Experiment gives MgV2O4 (Fd-3m) a = 8.432 Å and a density of 4.246 g/cm³ (spinel, X-ray density). With r2SCAN, we obtain for spinel MgV2O4 (Fd-3m) (remark: not the ground state) a lattice constant a of 8.397 Å, a density of 4.266 g/cm³ and a mean distance to the nearest neighbour of 1.975 Å.

When CuSbS2 (Pnma) is measured, a = 6.018, b = 3.796, c = 14.495 Å (diffraction, on the paper's own axes). When CuSbS2 (chalcostibite, Pnma) at ambient pressure is measured, the density is 4.95 g/cm³ (natural mineral). With HSE06, we obtain for chalcostibite CuSbS2 (pressure: 4.5 GPa) a lattice constant a of 5.901 Å, a lattice constant b of 3.727 Å, a lattice constant c of 14.17 Å, a density of 5.318 g/cm³, a mean distance to the nearest neighbour of 2.316 Å and a shortest distance from S to its first shell of neighbours of 2.268 Å.

In the lab, unstrained Hf5Ga3 (P63/mcm) shows a = 7.96, c = 5.678 Å (powder X-ray diffraction). Calculations on Hf5Ga3 (P63/mcm) (+1.6% biaxial strain in the (0001) plane) with r2SCAN yield a lattice constant a of 8.069 Å, a lattice constant c of 5.622 Å, a density of 11.54 g/cm³, a mean distance to the nearest neighbour of 2.772 Å, a shortest distance from Ga to its first shell of neighbours of 2.759 Å and a longest distance from Ga to its first shell of neighbours of 3.316 Å.

Calculations on Co7Ni2Cu (P3m1) (pressure: 4 GPa) with PBEsol yield a lattice constant a of 2.442 Å, a lattice constant c of 19.89 Å, a density of 9.598 g/cm³, a mean distance to the nearest neighbour of 2.408 Å, a shortest distance from Cu to its first shell of neighbours of 2.442 Å and a longest distance from Cu to its first shell of neighbours of 2.512 Å.

Calculations on Cd5OTe4 (I-4m2) (pressure: 2 GPa) with r2SCAN yield a lattice constant a of 4.450 Å, a lattice constant c of 29.30 Å, a density of 6.229 g/cm³, a mean distance to the nearest neighbour of 2.638 Å, a shortest distance from Te to its first shell of neighbours of 2.782 Å and a longest distance from Te to its first shell of neighbours of 2.815 Å.

Calculations on Ga5Al2As5Sb2 (R3m) with r2SCAN yield a lattice constant a of 4.112 Å, a lattice constant c of 70.54 Å, a density of 4.923 g/cm³ and a mean distance to the nearest neighbour of 2.482 Å.

Experimentally, CsCr5S8 (C2/m) has a = 17.915, b = 3.464, c = 8.732 Å (diffraction, on the paper's own axes). Calculations on CsCr5S8 (C2/m) (pressure: 0.5 GPa) with r2SCAN yield a lattice constant a of 18.04 Å, a lattice constant b of 3.509 Å, a lattice constant c of 8.816 Å, a density of 4.000 g/cm³, a mean distance to the nearest neighbour of 2.450 Å and a mean distance from the S site to its first shell of neighbours of 2.426 Å.

Calculations on Nb4Ta3Mo2 (P-3m1) (pressure: 2 GPa) with r2SCAN yield a lattice constant a of 4.628 Å, a lattice constant c of 8.349 Å, a density of 11.86 g/cm³, a mean distance to the nearest neighbour of 2.756 Å, a shortest distance from Nb to its first shell of neighbours of 2.763 Å and a longest distance from Nb to its first shell of neighbours of 2.851 Å.

Calculations on Li3PSe4 (Pmn21) (-2.4% biaxial strain in the (010) plane) with HSE06 yield a lattice constant a of 7.990 Å, a lattice constant b of 7.095 Å, a lattice constant c of 6.388 Å, a density of 3.372 g/cm³, a mean distance to the nearest neighbour of 2.309 Å and a shortest distance from P to its first shell of neighbours of 2.201 Å.

Calculations on Sn4Ge2S3Te3 (P2/m) with r2SCAN yield a lattice constant a of 7.388 Å, a lattice constant b of 4.198 Å, a lattice constant c of 10.58 Å, a density of 5.562 g/cm³, a mean distance to the nearest neighbour of 2.824 Å and a β of the conventional cell of 90.78 °.

In the lab, unstrained Pd2Al3 (Ni2Al3 type (D5_13), hexagonal, P-3m1) shows a = 4.22, c = 5.15 Å (X-ray diffraction). In the lab, unstrained Pd2Al3 (P-3m1) shows a density of 6.132 g/cm³ (X-ray). With r2SCAN, we obtain for δ-Pd2Al3 (-1% [1-100] uniaxial strain) a lattice constant a of 4.190 Å, a lattice constant c of 5.167 Å, a density of 6.167 g/cm³, a mean distance to the nearest neighbour of 2.527 Å, a shortest distance from Al to its first shell of neighbours of 2.522 Å and a longest distance from Al to its first shell of neighbours of 3.052 Å.

Calculations on Ni5In2 (Cccm) with r2SCAN yield a lattice constant a of 6.277 Å, a lattice constant b of 11.18 Å, a lattice constant c of 5.294 Å, a density of 9.352 g/cm³, a mean distance to the nearest neighbour of 2.472 Å and a shortest distance from In to its first shell of neighbours of 2.600 Å.

With r2SCAN, we obtain for Ni2Co3RuSi4 (P2/m) a lattice constant a of 4.988 Å, a lattice constant b of 3.687 Å, a lattice constant c of 6.475 Å, a density of 7.080 g/cm³ and a mean distance to the nearest neighbour of 2.311 Å.

Calculations on RuCu3Al3 (R3m) with r2SCAN yield a lattice constant a of 2.761 Å, a lattice constant c of 42.51 Å, a density of 6.613 g/cm³ and a mean distance to the nearest neighbour of 2.562 Å.

With PBEsol, we obtain for Sc3CoPt2 (P4/mmm) a lattice constant a of 3.223 Å, a lattice constant c of 9.519 Å, a density of 9.808 g/cm³, a mean distance to the nearest neighbour of 2.762 Å, a shortest distance from Co to its first shell of neighbours of 2.726 Å and a longest distance from Co to its first shell of neighbours of 2.726 Å.

Calculations on CdZnGeSe4 (I-4) with HSE06 yield a lattice constant a of 5.545 Å, a lattice constant c of 11.84 Å, a density of 5.167 g/cm³, a mean distance to the nearest neighbour of 2.434 Å, a shortest distance from Ge to its first shell of neighbours of 2.376 Å and a longest distance from Ge to its first shell of neighbours of 2.376 Å.

With HSE06, we obtain for ordered Cu2CdSn0.5Si0.5SSe3 (Cm) (+2% [001] uniaxial strain) a lattice constant a of 10.96 Å, a lattice constant b of 8.144 Å, a lattice constant c of 8.265 Å, a density of 5.240 g/cm³, a mean distance to the nearest neighbour of 2.363 Å and a shortest distance from Sn to its first shell of neighbours of 2.424 Å.

With HSE06, we obtain for Pb5SnSe6 (P-3m1) (+2% [0001] uniaxial strain) a lattice constant a of 4.316 Å, a lattice constant c of 21.72 Å, a density of 7.717 g/cm³, a mean distance to the nearest neighbour of 3.074 Å, a shortest distance from Sn to its first shell of neighbours of 3.032 Å and a longest distance from Sn to its first shell of neighbours of 3.032 Å.

With r2SCAN, we obtain for SrY2S3 (P-3m1) (input structure: variant 1 in space group P-3m1) a lattice constant a of 3.992 Å, a lattice constant c of 19.86 Å, a density of 4.382 g/cm³, a mean distance to the nearest neighbour of 2.808 Å and a shortest distance from Y to another atom of 2.764 Å.

Experiment gives unstrained Ta3Ge (Fe3P type, I-4) a density of 14.83 g/cm³ (X-ray density, X-ray powder diffraction). Experiment gives unstrained Ta3Ge (high-temperature, Fe3P type, I-4) a = 10.36, c = 5.16 Å. Calculations on Ni3P-type Ta3Ge (-1.5% (001) biaxial strain) with r2SCAN yield a lattice constant a of 10.21 Å, a lattice constant c of 5.231 Å, a density of 15.01 g/cm³, a mean distance to the nearest neighbour of 2.602 Å, a shortest distance from Ge to its first shell of neighbours of 2.587 Å and a longest distance from Ge to its first shell of neighbours of 2.903 Å.

With r2SCAN, we obtain for Co3Ag4Cu (P2/m) a lattice constant a of 4.845 Å, a lattice constant b of 2.682 Å, a lattice constant c of 8.937 Å, a density of 9.623 g/cm³, a mean distance to the nearest neighbour of 2.617 Å and a β of the conventional cell of 93.28 °.

With PBEsol, we obtain for LaNbVSi2C (P4/mmm) (pressure: 10 GPa) a lattice constant a of 4.098 Å, a lattice constant c of 21.91 Å, a density of 6.335 g/cm³, a mean distance to the nearest neighbour of 2.258 Å, a shortest distance from C to its first shell of neighbours of 2.049 Å and a longest distance from C to its first shell of neighbours of 2.059 Å.

With r2SCAN, we obtain for In4Al3P4As3 (R3m) (at 1 GPa) a lattice constant a of 4.084 Å, a lattice constant c of 70.13 Å, a density of 4.371 g/cm³, a mean distance to the nearest neighbour of 2.449 Å, a shortest distance from In to its first shell of neighbours of 2.522 Å and a longest distance from In to its first shell of neighbours of 2.632 Å.

With r2SCAN, we obtain for AgIn8 (I4/mmm) (pressure: 6 GPa) a lattice constant a of 9.608 Å, a lattice constant c of 4.400 Å, a density of 8.392 g/cm³, a mean distance to the nearest neighbour of 3.108 Å, a shortest distance from In to its first shell of neighbours of 3.087 Å and a longest distance from In to its first shell of neighbours of 3.311 Å.